compound  symmetry  case  method  remark  result  experiment
(010)-oriented Al4InAs3Sb2 surface  #8  film thickness 8.4 Å  MS-B86bl  -  IP 5.15 eV  -
(110)-oriented Ni2PtFeMn2 surface  #99  film thickness 7.7 Å  HSE  doubtful: the run may have ended in a false, metastable or unconverged electronic or spin state  work function φ 4.26 eV  -
Ti4Ir2Co  R-3m  -  HISS  -  D(E) averaged from about 0.2 eV below to about 0.2 eV above E_F 0.407 states/eV per atom; spin polarization near the Fermi level 35.30 %; maximum local spin moment 1.846 μ_B  -
Ru5V4Zr  #123  neutral H interstitial defect, 40 atoms per supercell, pure elements as reference  HSE  doubtful: it includes the strain energy of another functional's geometry  defect formation enthalpy ΔH_f -0.43 eV  -
TaLaN2O  #26  -  r²SCAN  -  calculated largest eigenvalue gap in the neighborhood of the Fermi level 1.476 eV; calculated ε(lowest unoccupied) − ε(highest occupied) 1.476 eV  TaLaN2O (C2/m): band gap 1.99 eV (powder, diffuse reflectance)
(11-20)-oriented alpha-Zr2N2S surface  -  film thickness 7.2 Å  TPSS  -  conduction band minimum below the vacuum level 3.18 eV  -
Ga3AlMg2O8  #166  -  GGA-PBEsol  -  longitudinal wave velocity of the polycrystalline aggregate 7.779 km/s; isotropic aggregate V_S 4.149 km/s; Θ_D (elastic) 636.0 K  -
MgBa2B2S6  #12  -  PET-MAD-S 1.6 (machine-learned potential)  -  wavenumber of the lowest-lying optical phonon at the Brillouin zone centre (negative if imaginary) 57.34 1/cm  -
AuCu3-type Pd3Y  -  -  HSE  -  D(E) averaged from about 0.2 eV below to about 0.2 eV above E_F 0.228 states/eV per atom; mean carrier speed at the Fermi energy 8.343 10⁵ m/s  -
NiC4N2H8O4  #12  2D sheet, 2-layer-thick film  HSE  -  CBM effective mass 2.93 m0  -
Hf3GeO8  #10  Y at the Hf position (site 1 of 2), 1/6 substitution  GGA-PBEsol  doubtful  net spin magnetic moment per cell 0.100 μ_B; maximum local spin moment 0.039 μ_B  -
Be2MgP2  #164  -  LAK  doubtful: it includes the strain energy of another functional's geometry  ΔE_f -0.51 eV atom⁻¹  -
SnAuNi2  #139  In at the Sn position, 1/8 substitution  SevenNet-l3i5 (machine-learned potential)  doubtful  substitution energy -0.08 eV  -
AlAgAu2Te4  #121  -  r²SCAN  -  D(E) averaged from about 0.4 eV below to about 0.4 eV above E_F 0.527 states/eV per atom  -
Sn3Ag5Pd4  #156  Bi at the Sn position (next to 6 Ag and 6 Sn), 1/12 substitution  HSE12  -  D(E) averaged from about 0.4 eV below to about 0.4 eV above E_F 0.252 states/eV per atom  -
Ni2YbSi2  #139  neutral Si monovacancy, 25 atoms per supercell, pure elements as reference  HSE  doubtful: it includes the strain energy of another functional's geometry  defect formation enthalpy ΔH_f 2.47 eV  -
Zn3MgSi2O8  #44  Al at the Mg position, 1/4 substitution  GAM  -  calculated largest eigenvalue gap in the neighborhood of the Fermi level 2.713 eV; calculated ε(lowest unoccupied) − ε(highest occupied) 0.000 eV  -
(110)-oriented InNb3 surface  #123  film thickness 12.0 Å  r²SCAN+SOC  -  D(E) averaged from about 0.2 eV below to about 0.2 eV above E_F 0.821 states/eV per atom  -
(001)-oriented Ga4SiO8 surface  #12  film thickness 15.1 Å  GGA-PBEsol  -  IP 6.71 eV  -
ZnHg2Cd2S5  #8  -  HSE  -  mean S–neighbor distance (4 nearest neighbors) 2.518 Å  -
Ti4CoGe3  I4/mcm  (101) surface, 8.8 Å film  r²SCAN+rVV10  -  D(E) averaged from about 0.2 eV below to about 0.2 eV above E_F 0.887 states/eV per atom  -
Y2H2ClI3  #156  neutral Y monovacancy (site 1 of 2), 32-atom host supercell  rVV10  doubtful: the moment doesn't fit the electron count, so bands are partly filled on this k-mesh  calculated largest eigenvalue gap in the neighborhood of the Fermi level 2.622 eV; calculated ε(lowest unoccupied) − ε(highest occupied) 0.000 eV  -
CuAgIn12Bi2  I4/mmm  -  GGA-PBEsol  doubtful: the cell and its end members may not have kept one structure  energy of mixing ΔE_mix (reference states: AgIn6Bi and CuIn6Bi, both in space group P4/mmm) -1.539 meV/atom  -
AlZr6Mg  #123  Mn at the Mg position, 1/4 substitution  AM05  doubtful: it includes the strain energy of another functional's geometry  substitution energy 0.75 eV  -
Ca3Ni7B2  C2/m  Fe substituting for Ni (12-fold site), 1 in 21  GGA-PBEsol  -  substitution energy 0.96 eV  -
Ni5AgTe8  #119  neutral Ni monovacancy (4-fold site), 28-atom host supercell  SCAN+rVV10  -  D(E) averaged from about 0.4 eV below to about 0.4 eV above E_F 0.592 states/eV per atom  -
Bi3Ba4LiO12  #229  -  GGA-PBEsol  -  ΔE_f -1.91 eV atom⁻¹  -
La2AgCu4Ge3  P-4m2  -  r²SCAN  -  D(E) averaged from about 0.4 eV below to about 0.4 eV above E_F 0.381 states/eV per atom  -
(101)-oriented CrNb4Si3 surface  #140  film thickness 10.9 Å  GGA-PBEsol  -  surface energy 2.61 J m⁻²  -
Co6IrCu2Ru6  #8  -  HSE  not the ground state  net spin moment 1.32 μ_B/atom  -
(11-20)-oriented BaGeAs surface  #187  film thickness 4.6 Å  r²SCAN  -  D(E) averaged from about 0.2 eV below to about 0.2 eV above E_F 0.396 states/eV per atom  -
Zn3Co2Sr  #191  neutral Co monovacancy, 36-atom host supercell  GGA-PBEsol  -  calculated ε(lowest unoccupied) − ε(highest occupied) 0.000 eV  -